Calculations on CuPd2Sc3 [P-3m1] with r2SCAN yield an E_form of -0.7 eV per atom.
With HSE06+BSE, we obtain for SrCaS2O8 [R-3] (+0.8% uniaxial strain along [0001]) a binding energy of the lowest Q = 0 exciton of 1.141 eV and a refractive index at 589 nm including excitonic effects of 1.708.
Calculations on YbOCl [R-3m] (-2% uniaxial strain along [11-20]) with HSE06+D3 yield a unit-cell parameter c of 28.07 Å, a ρ_calc of 6.871 g/cm³, an average nearest-neighbor distance ⟨d_NN⟩ of 2.359 Å, a minimum first-shell coordination distance d_min of Cl of 2.712 Å, a maximum distance from Cl to its first-shell neighbors of 2.748 Å and a mean strain normal to the load axis of 0.632 %. In experiments on unstrained YbOCl (R-3m), a = 3.723, c = 27.78 Å (powder X-ray diffraction).
Calculations on SnV2BaO6 [P4/mmm] with r2SCAN+rVV10 yield a near-Fermi-level density of states (DOS, window half-width ≈ 0.2 eV) of 0.302 states/eV per atom, a spin polarization near the Fermi level of 99.73 % and a maximum local spin moment of 1.081 μB.
With r2SCAN, we obtain for Sr6N2BiAs [Fm-3m] (on the lattice of Sr6N2BiSb) a CBM effective mass of 0.26 m0.
Calculations on C4H5BrClN3 [P-1] (at 1 GPa) with LDA yield a theoretical direct gap E_g,dir of 2.142 eV.
With PBEsol, we obtain for Fe3Ta2Nb [P4/mmm] a near-Fermi-level density of states (DOS, window half-width ≈ 0.2 eV) of 0.806 states/eV per atom, a spin polarization near the Fermi level of 62.65 %, a Hill-averaged shear modulus G_H of 68.51 GPa, a Young's modulus (Voigt–Reuss–Hill average) of 187.2 GPa, a second-order elastic constant C11 of 337.3 GPa and a second-order elastic constant C12 of 181.3 GPa.
Calculations on Ni3Ru2Co2 [R3m] with SevenNet-l3i5 (machine-learned potential) yield a lowest Γ-point phonon frequency excluding acoustic modes (imaginary reported as negative) of 44.20 cm-1.
Calculations on Ni5Mn [P-62m] (-2.25% biaxial strain in the (0001) plane, other dimensions held) with HSE06 yield a magnetic moment of 1.3 Bohr magnetons per atom.
With WC, we obtain for Ga2Li2Y [I4/mmm] (remark: doubtful: it includes the strain energy of another functional's geometry) an E_form of -0.3 eV per atom.
With r2SCAN, we obtain for TlPtPO6 [P312] (on the lattice of TlPtAsO6) a theoretical bandgap energy of 0.2 eV.
Calculations on InSb [Cmcm] (+0.5% biaxial strain in the (010) plane) with r2SCAN yield a volume per atom of 29 Å³/atom. Experimentally, unstrained InSb (F-43m) has a volume of 33.85 Å³/atom (diffraction).
Calculations on Pt2Si [I4/mmm] with r2SCAN-L yield a near-Fermi-level density of states (DOS, window half-width ≈ 0.2 eV) of 0.253 states/eV per atom and an avg. Fermi velocity v_F of 10.58 10⁵ m/s.
Calculations on Li2SnGeTe4 [Cm] with PBEsol yield a directionally averaged hole effective mass (harmonic mean) of 0.409 m0.
Calculations on ZnCa3O [Pm-3m] with LDA (remark: doubtful) yield an isotropic aggregate V_S of 3.295 km s⁻¹ and a Debye temperature (elastic) of 393.5 K.
With vdW-DF2, we obtain for AlFe2Ti [P4/mmm] (-2.25% biaxial strain in the (100) plane, other dimensions held) (remark: without LO-TO splitting) a maximum zone-center phonon frequency (no LO-TO splitting) of 378 cm-1.